Computed values

Calculations on InScN₂ (space group #141) (+0.75% biaxial strain in the (001) plane) with PBEsol on HSE06 bands + spin-orbit coupling (remark: doubtful) yield a Tr(μh)/3 at T = 300 K of 91.34 cm²/(V s), a mean in-plane hole mobility at 300 K (plane of strain) of 135.3 cm²/(V s) and an out-of-plane hole mobility at 300 K (normal to the strain plane) of 3.324 cm²/(V s).
With DFT-PBEsol, we obtain for AlMoTi₂ (space group #131) a heat of formation of -0.22 eV atom⁻¹.
With HSEsol, we obtain for SnNi₂Co₂Y (space group #65) a net spin moment of 0.72 Bohr magnetons per atom.
With DFT-PBEsol, we obtain for MgCdSSe (space group #8) a cell volume per atom of 25.3 A^3/atom.
Calculations on Mn₂La₂O₃Se₂ (space group #139) with DFT-PBEsol yield a net spin moment of 0.00 Bohr magnetons per atom.
Calculations on AlAgO₂ (space group #194) with SCAN+rVV10 yield a cell volume per atom of 10.9 A^3/atom. Experiment gives it a volume of 11.09 Å³/atom (diffraction).
With DFT-PBEsol, we obtain for TlSe-type InKS₂ (space group #140) a cell volume per atom of 24.7 A^3/atom. In experiments on InKS2 (C2/c), the volume is 27.91 Å³/atom (diffraction).
With hybrid DFT (HSE06), we obtain for GaYN₂ (space group #10) (on the lattice of ScGaN2) a calculated bandgap energy of 2.11 eV.
Calculations on NiZr₃O (space group #63) with DFT (r2SCAN) yield a cell volume per atom of 16.0 A^3/atom.
With mBEEF, we obtain for Cu₃Pd (space group #194) a density of states N(E) averaged over approximately EF ± 0.2 eV of 0.327 states/eV per atom.
With PET-OMat-S (machine-learned potential), we obtain for GaVZr₂N (space group #36) a transverse elastic wave velocity in the polycrystal of 3.489 km s⁻¹ and a ΘD (elastic) of 463.5 K.
With DFT (r2SCAN), we obtain for Cu₄AgLi₅ (space group #65) (-2.25% uniaxial strain along [100]) (remark: without LO-TO splitting) a highest phonon wavenumber at q = 0 (without LO–TO splitting) of 453 cm-1.
With SevenNet-0 (machine-learned potential), we obtain for 2H-Au (-0.5% uniaxial strain along [11-20]) (remark: without LO-TO splitting) a highest phonon wavenumber at q = 0 (without LO–TO splitting) of 109 cm-1.
With PET-MAD-S 1.6 (machine-learned potential), we obtain for TaNbWSi6 (space group P2) a lowest Γ-point phonon frequency excluding acoustic modes (imaginary reported as negative) of 150.4 cm-1.
Calculations on Ga₂Na₂O₂SSe (space group #6) (+2% biaxial strain in the (001) plane) with MACE-MPA-0 (machine-learned potential) yield a cell volume per atom of 20.3 A^3/atom.
Calculations on SiSe2 (space group Ibam) (at 4 GPa) with r2SCAN+rVV10 yield a calculated direct band gap of 2.001 eV.
Calculations on AlCuRh (space group #164) with hybrid DFT (HSE06) yield a heat of formation of -0.71 eV atom⁻¹.
Calculations on InAuYLi (space group #216) with DFT (r2SCAN) yield a cell volume per atom of 19.8 A^3/atom.
With MACE-MPA-0 (machine-learned potential), we obtain for IrPtCu (space group P4/nmm) a bulk modulus K of 235 GPa.
Calculations on Mg4N2Se (space group Cmcm) with DD-r2SCANH yield a calculated bandgap energy of 2.40 eV.
With rev-vdW-DF2, we obtain for ZrS (space group #129) (-1.6% biaxial strain in the (110) plane) a cell volume per atom of 17.4 A^3/atom. In experiments on unstrained ZrS (P4/nmm), the volume is 19.88 Å³/atom (diffraction).
With AM05, we obtain for CuTiZr₂ (space group #123) a lowest Γ-point phonon frequency excluding acoustic modes (imaginary reported as negative) of 115.8 cm-1.
Calculations on Na2InGaTe4 (space group I-42m) with hybrid DFT (HSE06) yield a calculated direct band gap of 1.361 eV.
With r2SCAN+rVV10, we obtain for TiSn₂S₃Se₃ (space group #146) a cell volume per atom of 23.9 A^3/atom.